{"formula": "K4 S6 Si1 Sn1", "sg": "P1", "xc": "r2SCAN+rVV10", "volume [Å3/atom]": 28}
{"formula": "I6 Pb5 S2", "sg": "C2/m", "xc": "r2SCAN+rVV10", "volume [Å3/atom]": 36, "lab value": "volume = 35.26 Å³/atom (diffraction)"}
{"formula": "C2 Sc3 Te2 Y1", "sg": "P3m1", "xc": "DFT-r2SCAN", "volume [Å3/atom]": 19}
{"formula": "C9H24Ga2N2", "sg": "P2/c", "xc": "r2SCAN+rVV10", "volume [Å3/atom]": 8}